Simulation summary

* ordered Hf0.5Ti0.5GeO4 (I-4), at 4 GPa: LDA+U calculated smallest direct gap 2.989 eV
* titanium dioxide (Pna2_1), on the lattice of GeO2: vdW-DF3-opt2 calculated smallest direct gap 3.953 eV; vs experiment: unstrained TiO2 (anatase, I41/amd): smallest direct gap = 3.98 eV (experiment quoted from earlier work)
* zinc-blende CdTe (F-43m), +3% shear strain between [001] and [110]: HSE06 calculated smallest direct gap 1.423 eV, energy relative to the unstrained cell 2.035 meV/atom, shear stress 0.614 GPa; vs experiment: unstrained CdTe (cubic, F-43m): band gap = 1.45 eV
* AsInSeZn (R3m): r²SCAN calculated smallest direct gap 0.610 eV
* alpha-vanadium pentoxide: evGW0@r2SCAN calculated smallest direct gap 4.386 eV; vs experiment: smallest direct gap = 2.3 eV (powder, diffuse reflectance)
* Cs3NaSe (Pm-3m): HSE06 calculated smallest direct gap 0.895 eV
* ScVO4 (C2/m): GW (G0W0 from HSE06) calculated smallest direct gap 4.655 eV; vs experiment: ScVO4 (I41/amd): optical gap = 3.49 eV (77 K, lowest band of the luminescence excitation spectrum)
* ordered In0.25Al0.75P (R3m): DD-r2SCANH calculated smallest direct gap 3.164 eV